DFT results

Sb₃GaSe₄Te₂, 2D slab
functional: HSE06
computed band gap: 0.52 eV

Al₇Ga (Fm3̄m, #225)
functional: revPBE
density of states within about 0.4 eV of the Fermi level: 0.391 states/eV per atom

RuAl₂, thin film exposing the (101̄0) face, slab thickness ca. 15 Å, Miller indices {211} in the underlying cubic lattice, Mg substitution at the outermost Al positions
functional: PBEsol
work function: 3.68 eV

β-Ge3N4 (P63/m), (0001) surface, 4.6 Å film
functional: HSE06@PBE
electron affinity: 5.38 eV

B2 RuAl (Pm3̄m, #221)
functional: PBE
density of states within about 0.4 eV of the Fermi level: 0.757 states/eV per atom

alpha-quartz SiO₂(0001) surface (P3₁21, #152), 9.1-Å-thick slab
functional: HSE06+D3(BJ)
ionization potential: 9.60 eV
experiment: SiO2 (amorphous): ionisation energy 9.4 eV

NiSeS (P21/c), (001) surface, 8.6 Å film
functional: PBE
density of states within about 0.2 eV of the Fermi level: 0.678 states/eV per atom

KSn2AsBr2 (P-6m2)
functional: PET-OMAD-S (machine-learned potential)
bulk modulus: 31 GPa

RuCoRh (P3m1)
functional: WC
density of states within about 0.4 eV of the Fermi level: 1.296 states/eV per atom
spin polarisation near the Fermi level: -8.49 %
largest spin moment on one atom: 1.305 μB

Sc₄AlN₅(100) surface (C2/m, #12), 18.0-Å-thick slab
functional: r2SCAN
electron affinity: 2.95 eV

LaCoSi(100) surface (P4/nmm, #129), 4.1-Å-thick slab
functional: PBE
remark: doubtful: the gap is so narrow that the bands may be crossed or inverted
computed smallest direct gap: 0.171 eV

Li₃NbTe₄ (P4̄3m, #215)
functional: PBE
electron effective mass: 1.18 m_e

AuGa, thin film exposing the (001) face, approximately 9 Å thick
functional: LDA
remark: doubtful
density of states within about 0.2 eV of the Fermi level: 0.381 states/eV per atom

GaN, thin film exposing the (101̄0) face, approximately 8 Å thick
functional: HSE06@PBE
electron affinity: 3.67 eV

β-Li₃PO₄, nitrogen substituting for oxygen (site 2 of 3), 1/16 substitution
functional: HSE06@PBE
computed widest gap near the Fermi level: 4.062 eV
computed gap between filled and empty levels: 2.581 eV
net spin moment of the cell: 1 μB
largest spin moment on one atom: 0.274 μB
experiment: undoped Li3PO4 (Pnma): optical gap 8.37 eV (single crystal, 78 K, optical absorption edge at K = 100 cm-1)

GaAl₅As₆ (Pmm2, #25)
functional: r2SCAN
lattice constant a: 4.014 Å
lattice constant b: 12.05 Å
lattice constant c: 5.672 Å

CdSiS₃ (P3m1, #156)
functional: PBE+D3(BJ)
density of states at the Fermi level: 0.313 states/eV per atom

Al₃As₂Sb(112̄0) surface (P3m1, #156), 6.3-Å-thick slab
functional: HSE06@PBE
computed smallest direct gap: 0.779 eV

Ga3AlP2As2 (Cm), (010) surface, 5.9 Å film
functional: PBEsol
computed band gap: 0.24 eV

Ga₃AlN₂P₂(010) surface (Cm, #8), 8.8-Å-thick slab
functional: PBE
electron affinity: 3.92 eV

CaGeN₂(110) surface (I4̄2d, #122), 5.7-Å-thick slab
functional: PBEsol
electron affinity: 2.64 eV

NbW (Cmmm)
functional: PBE
volume: 16.9 Å³/atom

ScCu₂GaO₄(112̄0) surface (P3̄m1, #164), 7.7-Å-thick slab
functional: PBEsol
ionization potential: 4.37 eV

orthorhombic CrB, copper substituting for chromium, 1/12 substitution
functional: r2SCAN
substitution energy: 1.79 eV

KCaCO3F (P-6m2), (11-20) surface, 7.6 Å film
functional: PBEsol
ionization potential: 5.76 eV

fluorite-type SrCl₂(111) surface (Fm3̄m, #225), 16.0-Å-thick slab
functional: HSE06@PBE
computed band gap: 6.61 eV
experiment: bulk SrCl2 (Fm-3m): band gap 7.5 eV

H₄MnO₂Cl₂ (C2/m, #12)
functional: PBE
mean distance from Cl to its 2 nearest neighbours: 2.224 Å

Co₃Cu₃Cd₂N₂ (P4̄m2, #115)
functional: LDA
remark: doubtful: it includes the strain energy of another functional's geometry
formation energy: 0.02 eV/atom

ScTaO4 (I-4m2), (100) surface, 5.9 Å film
functional: HSE06
computed smallest direct gap: 3.738 eV

HfZrN2 (P4/mmm), (110) surface, 6.8 Å film
functional: PW91
work function: 2.23 eV

ScBi₂AlO₆ (R3, #146), tin substituting for bismuth (site 1 of 2), 1/6 substitution
functional: r2SCAN+rVV10
largest spin moment on one atom: 0.165 μB

MgSn2Br6 (P-31m)
functional: vdW-DF-C09
hole mass (harmonic mean over directions): 0.471 m_e